Within HSE, Nb$_{2}$Te$_{3}$(100) surface (space group C2/m) (d$_{slab}$ = 12.4 Å) is found to have a theoretical band-gap energy of 0.00 eV. SnPtO$_{4}$(010) surface (space group Cmmm) (d$_{slab}$ = 6.6 Å) was studied in HISS+SOC, where its E$_{vac}$ − E$_{CBM}$ equals 6.22 eV. dicalcium cuprate(100) surface (space group Immm) (d$_{slab}$ = 4.8 Å) was studied in HSEsol, where its theoretical band-gap energy equals 0.00 eV. Measurements on bulk Ca2CuO3 (Immm) find a band gap of 1.7 eV (electron spectroscopy). LaMn$_{6}$Sn$_{4}$Ge$_{2}$ (space group P6/mmm) was studied in GGA-PBEsol, where its elastic stiffness coefficient c$_{13}$ equals 55.02 GPa, its elastic stiffness coefficient c$_{33}$ equals 296.4 GPa, its elastic stiffness coefficient c$_{44}$ equals 69.52 GPa, its maximum local spin moment equals 2.192 μ_B, its Poisson's ratio ν$_{H}$ in the Hill approximation equals 0.235 and its aggregate compressional wave velocity V$_{P}$ equals 5.333 km/s. Within HISS+SOC, Zn substituting for Cd (site 1 of 2) in CdHgSSe (space group Pm) (1 in 8) is found to have a theoretical widest band gap in the vicinity of the Fermi level of 1.209 eV and a theoretical energy gap between occupied and unoccupied states of 1.209 eV. Within PBE0, a neutral Hg self-interstitial in CdHg$_{6}$Te$_{7}$ (space group P1) (calculated in a cell of 28 atoms) is found to have a theoretical widest band gap in the vicinity of the Fermi level of 0.798 eV and a theoretical energy gap between occupied and unoccupied states of 0.798 eV. Rb substituting for Ba (12-fold site) in Ba$_{3}$SrTa$_{2}$O$_{9}$ (space group P-3m1) (dopant: Rb, 11.1%) was studied in GGA-PBEsol, where its total spin moment m$_{s}$ of the cell equals 1 μ_B and its maximum local spin moment equals 0.110 μ_B. Within r2SCAN+D3(BJ)-ATM, Zn substituting for Mo in A15 Mo$_{3}$Al (space group Pm-3n) (substituted fraction x = 1/24) is found to have a density of states within about 0.4 eV of the Fermi energy of 0.490 states/eV per atom. Within DFT-LDA, Ni$_{2}$Sn$_{3}$(0001) surface (space group R-3c) (d$_{slab}$ = 10.9 Å) is found to have a surface energy σ of 1.62 J/m². YBiO4 (space group P2/c) was studied in HSE, where its ΔE$_{f}$ equals -2.02 eV per atom. MgAg$_{2}$In (space group Fm-3m) was studied in GGA-PBEsol, where its density of states within about 0.2 eV of the Fermi energy equals 0.206 states/eV per atom and its ⟨v$_{F}$⟩ equals 14.10 10⁵ m/s. Hf$_{3}$Rh$_{2}$NiGa$_{3}$ (space group P-62m) was studied in HSE12s, where its theoretical band-gap energy equals 0.00 eV.